First-principles data

With DFT (PBEsol), we obtain for Tl2Au2SnS4 [Ibam] a hole mass (harmonic mean over directions) of 0.991 m_e.
With DFT (PBE), we obtain for hexagonal Zr2V3Au3 [P63/mcm, no. 193] a formation energy of 0.06 eV per atom.
With HSEsol, we obtain for In3Al2As5 [Imm2] (on the lattice of In3Al2P5) a calculated band gap of 1.82 eV.
Calculations on rhombohedral TiIn [R-3m, no. 166] with DFT (PBE) yield a density of 6.715 g/cm³, a mean distance to the nearest neighbour of 3.009 Å, a lattice constant a of 3.098 Å, a lattice constant c of 14.52 Å and a mean distance from the In site to its 12 nearest neighbours of 3.054 Å.
With PBE+D3(BJ), we obtain for trigonal Hf2VSnSe8 [P-3m1, no. 164] (+3% shear strain between [11-20] and [1-100]) a magnetic moment of 0.09 μB per atom.
Calculations on monoclinic ZrGeSiS6 [P2, no. 3] with HSE06@PBE yield a calculated smallest direct gap of 2.489 eV.
With DFT (PBEsol), we obtain for cubic Li3CrS4 [P-43m, no. 215] a lattice constant a of 5.851 Å, a density of 1.666 g/cm³ and a mean distance to the nearest neighbour of 2.231 Å.
Calculations on rhombohedral ZnAl [R-3m, no. 166] (+2% biaxial strain in the (0001) plane) with WC yield a calculated band gap of 0.00 eV.
With DFT (PBEsol), we obtain for SrNiPt [Imma] a volume of 17.8 Å³ per atom.
Calculations on CsCl-type InSb with DFT (PBEsol) yield a volume of 26.0 Å³ per atom. In the lab, InSb (F-43m) shows a volume of 34.12 Å³/atom (diffraction).
Calculations on a 2D form of TiSiTe with DFT (LDA) yield a work function of 4.99 eV.
With DFT (PBEsol), we obtain for orthorhombic BaBr2 [Pnma] a static dielectric constant of 10.9.
Calculations on monoclinic ordered NiGe0.5Si0.5 [P21, no. 4] (+1% biaxial strain in the (001) plane, other dimensions held) with DFT (PBEsol) yield a mean distance to the nearest neighbour of 2.374 Å, a shortest distance from Si to its first shell of neighbours of 2.345 Å and a longest distance from Si to its first shell of neighbours of 2.906 Å.
Calculations on wurtzite InP [P63mc, no. 186] with DFT (PBE) yield a lowest optical phonon at the zone centre (negative if imaginary) of 53.40 cm⁻¹.
Calculations on tetragonal SrBiNO2 [I4/mcm, no. 140] (at 7.5 GPa) with DFT (PBEsol) yield a lattice constant a of 5.776 Å, a lattice constant c of 8.335 Å, a density of 8.183 g/cm³, a mean distance to the nearest neighbour of 2.192 Å, a shortest distance from N to its first shell of neighbours of 2.084 Å and a longest distance from N to its first shell of neighbours of 2.084 Å.
With MACE-MPA-0 (machine-learned potential), we obtain for KBiZr2O6 [P4/mmm] (remark: without LO-TO splitting) a highest zone-center phonon of 770 cm⁻¹.
Calculations on tetragonal VTiCN [P4/mmm, no. 123] with PW91 (remark: doubtful: it includes the strain energy of another functional's geometry) yield a formation energy of -0.98 eV per atom.
Calculations on orthorhombic Li2Gd2Si3 [Cmcm, no. 63] with PBE+U yield a magnetic moment of 0.00 μB per atom.
With DFT (PBEsol), we obtain for a 2D form of ordered As2S0.5Se2.5 a formation energy of -0.12 eV per atom.
Calculations on monoclinic Hf2Ti3NbN6 [Cm, no. 8] with DFT (PBEsol) yield a density of states within about 0.4 eV of the Fermi level of 0.373 states/eV per atom.
With hybrid DFT (HSE06), we obtain for 6H-SiC [P63mc, no. 186] (started as P63mc) a calculated band gap of 2.96 eV. In the lab, it shows a band gap of 3.0 eV (6H, indirect).
Calculations on monoclinic ordered Mg0.5Cd0.25Zn0.25O [C2/m, no. 12] (-2% biaxial strain in the (100) plane) with DFT (PBEsol) yield a volume of 10.2 Å³ per atom.
Calculations on hexagonal InGaS3 [P63/mmc, no. 194] with PET-MAD-S 1.6 (machine-learned potential) yield a bulk modulus of 80 GPa.
Calculations on orthorhombic Hg2ZnSTe2 [Imm2, no. 44] with DFT (PBEsol) yield a formation energy of -0.24 eV per atom.
With DFT (LDA), we obtain for rock-salt LuS a bulk modulus of 122 GPa.
Calculations on hexagonal ordered MgS0.25Se0.75 [P-6m2, no. 187] with hybrid DFT (HSE06) yield a calculated band gap of 3.17 eV.
Calculations on a 2D form of ordered Hf0.8Zr0.2Se2 (+2.4% biaxial strain in its plane) with DFT (r2SCAN) yield an energy relative to the unstrained cell of 12.42 meV/atom and a mean in-plane stress, positive in tension of 1.962 N/m.
Calculations on a 2D form of Bi3SbTe6 with DFT (r2SCAN) yield an ionization energy of 5.43 eV.
With DFT (PBEsol), we obtain for tetragonal KLaTiO4 [P4/nmm, no. 129] a static dielectric constant of 25.3.
Calculations on iron pyrite (FeS2) with hybrid DFT (HSE06) yield a calculated band gap of 1.90 eV.
With DFT (PBE), we obtain for CuZnO2 [P-4m2] (at 4 GPa) a density of states within about 0.2 eV of the Fermi level of 0.878 states/eV per atom and a mean Fermi velocity of 1.686 10⁵ m/s.
Calculations on rhombohedral Hf3SSe5 [R3, no. 146] (+0.5% biaxial strain in the (0001) plane) with rev-vdW-DF2 yield an electron effective mass of 0.47 electron masses.